Simulation summary

theta-tantalum mononitride, +2.4% uniaxial strain along [1-100] by r2SCAN+SOC => DOS within ~0.2 eV of EF 0.016 states/eV per atom
BaCoSO (Cmcm), +1.5% uniaxial strain along [010] by WC => DOS within ~0.2 eV of EF 0.626 states/eV per atom, spin polarisation near the Fermi level -56.07 %, highest spin moment of any atom 2.280 μB [measured: unstrained BaCoSO (orthorhombic, BaZnSO type, Cmcm): ordered moment 2.75 μB (for Co, neutron powder diffraction)]
Sc2RuFeO6 (C2/m) by r2SCAN meta-GGA => DOS within ~0.2 eV of EF 0.255 states/eV per atom, spin polarisation near the Fermi level -76.75 %, highest spin moment of any atom 3.787 μB
LaFeAl2O6 (Fm-3m) by RPBE (remark: not the ground state; doubtful) => DOS within ~0.2 eV of EF 0.213 states/eV per atom, spin polarisation near the Fermi level -75.85 %
W2Mo (Cmme), +1.2% biaxial strain in the (001) plane by DFT (PBEsol) => DOS within ~0.2 eV of EF 0.505 states/eV per atom
cubic perovskite SrFeO3 (Pm-3m) by DFT (PBE) => DOS within ~0.2 eV of EF 0.227 states/eV per atom, spin polarisation near the Fermi level -29.37 %, highest spin moment of any atom 2.734 μB [measured: ordered moment 2.7 μB (cubic perovskite, for Fe, 77 K, stoichiometric, helical order)]
δ-AuSn (P63/mmc), -2% uniaxial strain along [11-20] by DFT (PBEsol) => DOS within ~0.2 eV of EF 0.322 states/eV per atom, avg. Fermi velocity vF 11.36 10⁵ m/s, uniaxial stress (+ tensile, − compressive) -0.570 GPa
Cu4O2SeS (P2), -2.25% biaxial strain in the (001) plane, other dimensions held by PBE+D3(BJ)+U => DOS within ~0.2 eV of EF 0.388 states/eV per atom